Simulation summary

With r²SCAN, we obtain for intermetallic CoPd3 (R-3m, no. 166) (at 5 GPa) a magnetic moment of 0.75 μB/atom. In experiments on CoPd3 (alloy, Fm-3m) at ambient pressure, the saturation moment per atom is 0.85 μB (magnetic induction).